Mn(N2H4)(SO4) (Pccn): calculated and measured properties

### Volume
| source | value | notes |
|---|---|---|
| DFT (r2SCAN) | 9.48 Å³/atom | calculated |
| lab | 9.55 Å³/atom | 293 K, diffraction |